First-principles data

Compound & Symmetry & Theory & Remark & Magnetic moment per atom [Bohr magnetons per atom] & measured \\
\hline
L10 NiPt & P4/mmm & PBE & - & 0.54 & Ni0.5Pt0.5 (alloy, Fm-3m): saturation moment per atom 0.22 μB (average moment per atom) \\
CsCd4As3 & P4/mmm & r²SCAN+rVV10 & - & 0.00 & - \\
Hg3Te2Br2 & I213 & r²SCAN+D4 & - & 0.00 & - \\
AgNO$_3$ & I$\bar{4}$ & r²SCAN+rVV10 & - & 0.00 & - \\
TaRuIrSi (tantalum ruthenium iridium silicide) & C2/m & r²SCAN & - & 0.00 & - \\
Y-Co compound YCo$_2$ & Cmcm & PBE & - & 0.74 & YCo2 (amorphous): saturation moment per atom 1.07 μB (per Co atom, extrapolated to 0 K) \\
monoclinic Ca₂CrRuO₆ & P2₁/m, no. 11 & r²SCAN & - & 0.00 & - \\
Rb2KFeF6 & P21/c & r²SCAN+U & the magnetic order is undecided & 0.50 & - \\
ZnBe$_2$CrN$_4$ (zinc beryllium chromium nitride) & Pmn2$_1$ & r²SCAN+rVV10 & - & 0.00 & - \\
Na$_2$MgBeH$_6$ (sodium magnesium beryllium hydride) & P$\bar{1}$ & r²SCAN & - & 0.00 & - \\
Ti-Ni-Al compound Ti$_4$NiAl$_8$ & Cmmm & r²SCAN & - & 0.00 & - \\
Ta$_4$PtB$_2$ (tantalum platinum boride) & Cmmm & PBE & - & 0.00 & - \\
orthorhombic CsZn₂AlTe₄ & Cmc2₁, no. 36 & r²SCAN & - & 0.00 & - \\
AcRhGe3 & I4mm & r²SCAN & - & 0.00 & - \\
Pa8Ni6Sn & R-3 & r²SCAN & - & 0.00 & - \\
LaScAs & I4/mmm & PBE & - & 0.14 & - \\
Fe$_2$O$_3$ (iron oxide) & P$\bar{1}$ & r²SCAN & - & 0.00 & Fe2O3 (phase not stated): saturation moment per atom 0.48 μB (saturation moment at 0 K, printed per Fe atom, ferromagnetic form) \\
ZnMnTc2O6 & R3 & r²SCAN & - & 0.50 & - \\
Nb2V3Ir & R-3m & r²SCAN & - & 0.00 & - \\
Rb$_2$PdAu$_2$(CN)$_4$ & P$\bar{1}$ & r²SCANh & - & 0.00 & - \\
Ce-Ni-Pd compound CeNiPd$_6$ & Fm$\bar{3}$m & r²SCAN & - & 0.00 & - \\
Tl$_3$FeCl$_5$ (thallium iron chloride) & I4/mcm & PBE & - & 0.00 & - \\
Cs$_3$CuNiO$_5$ (cesium copper nickel oxide) & C2/m & r²SCAN & - & 0.00 & - \\
Lu$_3$HfN$_4$ (lutetium hafnium nitride) & Pm$\bar{3}$m & r²SCAN & - & 0.00 & - \\